Simulation summary

formula  symmetry  system  functional  remark  result  experiment
PdAuSn8  C222  -  PET-OMat-S (machine-learned potential)  -  shear modulus (VRH average) 15.60 GPa; VRH Young's modulus 42.39 GPa  -
L10 NiFe  P4/mmm  +1% biaxial strain parallel to (001)  DFT (PBEsol)  -  net magnetic moment μ 1.62 μB/atom  unstrained Fe0.5Ni0.5 (alloy, Fm-3m): saturation moment per atom = 1.69 μB (experimental value quoted from Swartzendruber et al.)
Sc5Ni4Ge2Si4  Immm  -  DFT (PBE)  -  E_f -0.82 eV per atom  -
BaSc2SnO6  P4/mmm  -  DFT (PBEsol)  -  calculated bandgap energy 0.00 eV  -
Re2CoSi  F-43m  -  DFT (PBE)  -  electronic density of states near the Fermi level (within about 0.2 eV) 0.619 states/eV per atom; mean magnitude of the group velocity on the Fermi surface 3.091 10⁵ m/s; degree of spin polarisation around EF -16.70 %; maximum site-projected spin moment 1.461 μB  -
Ga4TeSeS2  -  2D slab, biaxial strain ε∥ = +2%  r2SCAN meta-GGA  doubtful  ionization energy 6.10 eV  -
Pb4Se3Te  P4mm  -  rev-vdW-DF2  -  lattice parameter a 4.426 Å; unit-cell edge length c 12.57 Å; ρ 8.047 g/cm3; average nearest-neighbor distance 3.043 Å  -
BiYO2Te  I4mm  -  SevenNet-l3i5 (machine-learned potential)  -  second-order elastic constant C44 14.32 GPa; ν_VRH 0.319; longitudinal sound speed in the polycrystalline material 3.647 km s⁻¹; polycrystalline shear wave velocity 1.882 km s⁻¹; Debye characteristic temperature from elastic data 229.4 K  -
LuScGaN3  I4mm  -  DFT (PBEsol)  doubtful  E_f -1.36 eV per atom  -
cubic perovskite PbSnO3  -  -  r2SCAN meta-GGA  doubtful: it includes the strain energy of another functional's geometry  E_f -1.58 eV per atom  -
Ru4PtCu4Al3  Cm  -2% biaxial strain parallel to (001)  MACE-MPA-0 (machine-learned potential)  -  V/N 13.2 Å³ per atom  -
Ca5ZnO6  P-6m2  -  DFT (PBE)  -  orientationally averaged effective hole mass (harmonic average) 3.742 m₀  -
Sn2HfZrO6  P4/mmm  -  HSE06@PBE  -  calculated bandgap energy 2.74 eV  -
GaBSb2  P3m1  -  SevenNet-0 (machine-learned potential)  -  E_f 0.26 eV per atom  -
Ba2TiTaO6  P4/mmm  +2% biaxial strain parallel to (100)  DFT-LDA  -  electronic density of states near the Fermi level (within about 0.2 eV) 0.249 states/eV per atom  -
MgZnO2  P3m1  +3% uniaxial strain along [11-20]  PBE0  -  calculated bandgap energy 4.15 eV  Mg0.5Zn0.5O (alloy): band gap = 4.5 eV (film)
ScIn2AlO6  R3  under uniaxial strain of -1% in the [0001] direction  RPBE  -  me* 0.34 m₀  -
AgH2N  I-4  at 2 GPa  r2SCAN meta-GGA  -  electronic density of states near the Fermi level (within about 0.4 eV) 0.149 states/eV per atom  -
austenite (Fe)  -  -  r2SCAN meta-GGA  not the ground state  electronic density of states near the Fermi level (within about 0.2 eV) 0.812 states/eV per atom; mean magnitude of the group velocity on the Fermi surface 4.338 10⁵ m/s; degree of spin polarisation around EF -68.42 %; maximum site-projected spin moment 2.847 μB  ordered moment = 0.7 μB (fcc, for Fe, metastable fcc phase)
SnTe  Cmcm  under uniaxial strain of -1% in the [100] direction  rev-vdW-DF2  -  V/N 31.8 Å³ per atom  unstrained SnTe (Fm-3m): volume = 31.55 Å³/atom (diffraction)
simple cubic Bi  Pm-3m  -  r2SCAN+D4  -  bulk modulus K 53 GPa  Bi (R-3m): bulk modulus = 31.3 GPa (cast)
NaI  Fm-3m  +2.4% biaxial strain in the (001) plane  HSE06@PBE  -  calculated bandgap energy 4.52 eV  unstrained NaI (Fm-3m): band gap = 5.9 eV
AuPb2Sn2  Ccc2  -  PBEsol+D3(BJ)  -  electronic density of states near the Fermi level (within about 0.2 eV) 0.516 states/eV per atom  -
HgBe3S2Se2  Pmm2  -1% biaxial strain parallel to (010)  DFT (PBEsol)  -  me* 0.26 m₀  -